[DFT-PBE] PtIr2Al6 (Pmmm, no. 47), +1% equibiaxial strain in (001), other strain components zero: density of states N(E) averaged over approximately EF ± 0.2 eV = 0.408 states/eV per atom
[HSE03] TiWO5 (I4mm), on the lattice of HfWO5: theoretical smallest valence-to-conduction band gap at the same k-point = 1.548 eV
[DFT-PBE] Ir3Al4 (C2/m, no. 12), same cell size and shape as Ni3Al4 (remark: doubtful: a control may not isolate what it is meant to, or may not be quite as described): avg. NN distance rNN = 2.432 Å, average distance from the Ir site to its first coordination shell = 2.629 Å
[DFT-PBE] ordered PbSe0.125Te0.875 (C2/m, no. 12), +1.6% uniaxial strain parallel to [010]: reciprocal of the direction-averaged inverse hole effective mass = 0.132 m_e, elastic strain energy = 1.237 meV per atom, uniaxial stress (tension positive) = 0.723 GPa
[GW (G0W0 from PBE)] AlBN2 (Pmc2_1, no. 26), +2% uniaxial strain parallel to [100]: theoretical smallest valence-to-conduction band gap at the same k-point = 6.067 eV
[DFT-PBE] Sc3Ga3WO12 (R3, no. 146) (remark: doubtful): CBM effective mass = 3.37 m_e
[DFT-PBE] Ti3Mn3Sn2 (P-6m2, no. 187), +0.5% uniaxial strain parallel to [0001] (remark: doubtful): mean strain normal to the load axis = -0.122 %
[vdW-DF-C09] CsCl-type LiAg, -1% uniaxial strain parallel to [110]: V/N = 15.0 Å³ per atom [measured: unstrained LiAg (Pm-3m): volume = 15.90 Å³/atom (diffraction)]
[DFT-PBEsol] W2ReO9 (P-3m1), +0.8% biaxial strain in the (0001) plane: V/N = 13.7 Å³ per atom
[DFT-PBEsol] B2 AlNi (Pm-3m), on the lattice of AlCu: net magnetization = 0.00 μB per atom
[DFT-PBE] HfOs (Pm-3m), -2% biaxial strain in the (111) plane: theoretical bandgap energy = 0.00 eV
[DFT-r2SCAN] Ca3SiO (Imma, no. 74): unit-cell parameter a = 6.636 Å, lattice constant b = 9.387 Å, c = 6.658 Å, ρ_calc = 2.631 g/cc, avg. NN distance rNN = 2.505 Å [measured: a = 6.668, b = 9.43, c = 6.668 Å (single crystal, 295 K, single-crystal XRD, on the paper's own axes)]
[GFN1-xTB (tight binding)] Ga5P2As3 (I-4m2), +1% uniaxial strain along [100], other dimensions held: elastic strain energy = 0.765 meV per atom, uniaxial stress (tension positive) = 1.060 GPa
[DFT-PBEsol] LiMnO2 (P-1): V/N = 9.0 Å³ per atom [measured: LiMnO2 (Pmmn): volume = 9.23 Å³/atom (diffraction)]
[DFT-PBEsol] Ti5VO10 (Amm2): density of states N(E) averaged over approximately EF ± 0.4 eV = 0.585 states/eV per atom, spin polarization ratio near the Fermi energy = 51.55 %, maximum site-projected spin moment = 1.525 Bohr magnetons
[DFT-PBEsol] LuScTaNbO8 (P2, no. 3): V/N = 11.9 Å³ per atom
[DFT (LDA)] CuIn (P4/mmm) (remark: doubtful: it includes the strain energy of another functional's geometry): heat of formation = 0.17 eV atom⁻¹
[DFT-r2SCAN] ordered Zn0.5Cd0.5In2Se4 (C2, no. 5), -1% uniaxial strain parallel to [001]: reciprocal of the direction-averaged inverse hole effective mass = 0.327 m_e, elastic strain energy = 0.489 meV per atom, uniaxial stress (tension positive) = -0.497 GPa
[PBE+D3(BJ)] InGaAlP3 (P3m1, no. 156), P3m1 configuration, 0% heteroatomic pairs (remark: doubtful: it includes the strain energy of another functional's geometry): energy per atom referenced to the P3m1-ordered phase with 33% unlike pairs = -0.728 meV per atom
[optB86b-vdW] Pd2IrNiGe2 (P-6m2, no. 187): density of states N(E) averaged over approximately EF ± 0.2 eV = 0.501 states/eV per atom
[PBE+D3(BJ)] Al3B5N8 (Pm): V/N = 9.7 Å³ per atom
[DFT-PBE] Hf3Zr3N4O6 (Cm), +0.75% shear strain between [001] and [100]: theoretical smallest valence-to-conduction band gap at the same k-point = 2.984 eV
[DFT-PBEsol] Hf6ZrC4N3 (R3m, no. 160): V/N = 11.9 Å³ per atom
[DFT-PBE] ErHo2Mn4Sn4 (Immm, no. 71): heat of formation = -0.25 eV atom⁻¹